DFT results

| Crystal | Symmetry | Case | experimental value | Method | Remark | Result |
|---|---|---|---|---|---|---|
| Cu₂HgSnTe₄ | I4̄2m | (001) face | - | r2SCAN | on (001), O next to Cu, H to Te | ΔE‡_diss(H₂O*, r²SCAN) 1.89 eV; kinetic barrier to dissociative adsorption of H₂O gas with the r2SCAN meta-GGA 1.53 eV; r2SCAN energy of H₂O fragments coadsorbed on neighboring sites 1.42 eV; ETS(H₂O dissociation, r²SCAN) 1.533 eV |
| CdInAlO4 | Cmcm | gap: HSE06, wavelength: 589, thickness: 500 | - | an independent-particle absorption spectrum (r²SCAN, shifted to HSE06's gap) | - | calculated offset of the absorption edge above Eg 0.52 eV; n(589 nm) 1.94; birefringence value (Δn) at λ = 589 nm 0.049 |
| Ba₃Zn₃(TeO₆)(PO₄)₂ | P321 | - | - | HSE06 | - | magnetization M 0.00 Bohr magnetons per atom |
| Ni2SiO4 | Pnma | - | bulk modulus = 163 GPa (olivine, single crystal, 300 K, high-pressure single-crystal XRD) | r²SCAN+U | - | bulk elastic modulus 162 GPa |
| Ti₂NbC | C2/m | - | - | r2SCAN | - | bulk elastic modulus 158 GPa |
| Bi4O3(BO3)2 | P21/c | - | band gap = 3.02 eV | HSE06 | - | calculated lowest direct bandgap 3.99 eV; calculated Eg^SOC 3.53 eV |
| Sc₂TiN₃ | C2/m | - | - | r2SCAN | - | atomic volume 10.6 Å3/atom |
| Dy₂O₂(SO₄) | C2/c | - | - | r²SCAN+rVV10 | - | rigidity modulus 58 GPa; E 154 GPa |
| Ag2CuSbS4 | I-42m | (102) surface | - | r²SCAN+rVV10 | - | WF 5.67 eV |
| Sc₇As₂Te₂ | Imm2 | - | - | r²SCAN+rVV10 | - | magnetization M 0.00 Bohr magnetons per atom |
| Sr₃CaMn₂O₈ | P4mm | (001) face | - | RPBE | - | oxygen adsorption energy calculated with the RPBE functional 2.53 eV; chlorine adsorption energy calculated with the RPBE functional 0.24 eV; RPBE adsorption energy of O relative to that of Cl 2.28 eV |
| CdTiNb₂O₈ | P2 | (120) face | - | r2SCAN | - | E_surf 1.03 J m-2 |